r2SCAN+D3(BJ) predicts that Hf2S2SeTe (space group Cm) (+0.75% shear strain between [010] and [100]) (remark: doubtful: the cell may not be fully relaxed) has a density of states within about 0.4 eV of the Fermi energy of 0.151 states/eV per atom, a ΔE vs. the undeformed cell of 0.001 meV atom⁻¹ and a tangential stress of 0.097 GPa.
DFT (PBE) gives Cu3Au-type Pt3Mn (spins alternating (001) planes) a density of states within about 0.4 eV of the Fermi energy of 0.899 states/eV per atom, a largest local magnetic moment (spin contribution) of 3.795 Bohr magnetons and an energy difference ΔE with respect to the ferromagnetically initialised state of 32.13 meV per Mn atom. In experiments on Pt3Mn (Pm-3m), the ordered moment is 3.6 μB (for Mn, 77 K, neutron diffraction with magnetization).
DFT-LDA gives Ni3Au4 (space group Cm) (no spin) a density of states within about 0.4 eV of the Fermi energy of 1.344 states/eV per atom.
DFT (PBEsol) predicts that Mo4GaSe4S4 (space group Cm) (remark: doubtful) has a density of states within about 0.4 eV of the Fermi energy of 0.331 states/eV per atom and a near-EF spin polarization of -17.10 %.
DFT (PBE) predicts that TiMoGe4 (space group P2/c) (on the lattice of TiMoSi4) has a density of states within about 0.4 eV of the Fermi energy of 0.426 states/eV per atom.
DFT (PBE) gives VMo3Ge4Si4 (space group Imm2) a density of states within about 0.4 eV of the Fermi energy of 0.298 states/eV per atom.
GFN1-xTB (tight binding) predicts that AlB5P6 (space group Amm2) (at 1.5 GPa) has a density of states within about 0.4 eV of the Fermi energy of 0.100 states/eV per atom.
PBE+D3(BJ) gives Mo2Re2S5Se3 (space group Pm) (+1.5% shear strain between [010] and [001]) (remark: doubtful: the cells may differ in a second way, such as a distortion that only some of them made, so their differences needn't come from the stated change) a density of states within about 0.4 eV of the Fermi energy of 0.453 states/eV per atom and a ΔE vs. the undeformed cell of 0.910 meV atom⁻¹.
DFT-LDA gives GaB7N4As4 (space group Pmm2) (on the lattice of GaB7N4P4) a density of states within about 0.4 eV of the Fermi energy of 0.038 states/eV per atom.
DFT-LDA predicts that Co8SiGe3 (space group P-6m2) (at 7.5 GPa) has a density of states within about 0.4 eV of the Fermi energy of 1.204 states/eV per atom.
r2SCAN meta-GGA gives Zr2WMo3N6 (space group P3m1) a density of states within about 0.4 eV of the Fermi energy of 0.370 states/eV per atom.
rev-vdW-DF2 predicts that Ge3Si5C5Sn3 (space group P3m1) (-1% uniaxial strain along [1-100]) has a density of states within about 0.4 eV of the Fermi energy of 0.167 states/eV per atom, a ΔE vs. the undeformed cell of 0.540 meV atom⁻¹ and a uniaxial stress (+ tensile, − compressive) of -1.295 GPa.
r2SCAN+SOC gives Sb (space group R-3m) (started as P21/m) (remark: doubtful) a density of states within about 0.4 eV of the Fermi energy of 0.407 states/eV per atom.
DFT (PBEsol) gives NbO2 (space group Pbcn) (on the lattice of TiO2) a density of states within about 0.4 eV of the Fermi energy of 0.526 states/eV per atom.
DFT (PBEsol) gives TiTaNbN3 (space group C2/m) a density of states within about 0.4 eV of the Fermi energy of 0.436 states/eV per atom.
DFT-LDA predicts that InGaSe2Te (space group P3m1) has a density of states within about 0.4 eV of the Fermi energy of 0.341 states/eV per atom.
DFT (PBE) gives Pd4SiGe3 (space group P21/m) (at 6 GPa) a density of states within about 0.4 eV of the Fermi energy of 0.272 states/eV per atom.
DFT (PBE) predicts that TiCo2NiSi2 (space group Pmc21) (+3% uniaxial strain along [100]) has a density of states within about 0.4 eV of the Fermi energy of 0.711 states/eV per atom.
GFN1-xTB (tight binding) gives B7N6As (space group I-4m2) a density of states within about 0.4 eV of the Fermi energy of 0.116 states/eV per atom.
r2SCAN meta-GGA predicts that B4Ge (space group R-3m) has a density of states within about 0.4 eV of the Fermi energy of 0.045 states/eV per atom.
PBE+D3(BJ) predicts that Hf3NbS8 (space group P2/m) (+1.5% uniaxial strain along [010]) (remark: doubtful) has a density of states within about 0.4 eV of the Fermi energy of 0.250 states/eV per atom.
RPBE predicts that hP12-WB2 (space group P63/mmc) (at 8 GPa) has a density of states within about 0.4 eV of the Fermi energy of 0.265 states/eV per atom.
revTPSS gives VPt2NiSi2 (space group Pmc21) a density of states within about 0.4 eV of the Fermi energy of 0.596 states/eV per atom, a near-EF spin polarization of 12.22 % and a largest local magnetic moment (spin contribution) of 1.497 Bohr magnetons.
DFT (PBE) gives VMoN2 (space group P-3m1) (P-3m1 order with 12% unlike pairs) a density of states within about 0.4 eV of the Fermi energy of 0.388 states/eV per atom.